Computed values

* Ca2Ir2Si (space group C2/c), compare: elements: LDA volume V calculated within the local density approximation (LDA) 19.26 Å³/atom, E_form calculated within the LDA -0.763 eV/atom [measured: volume 20.21 Å³/atom (diffraction)]
* InNY3 (space group Pm-3m), compare: mixture: LDA volume V calculated within the local density approximation (LDA) 20.98 Å³/atom, E_form calculated within the LDA -1.231 eV/atom
* antiperovskite InNSc3, compare: mixture: LDA volume V calculated within the local density approximation (LDA) 16.67 Å³/atom, E_form calculated within the LDA -1.355 eV/atom [measured: volume 17.60 Å³/atom (diffraction)]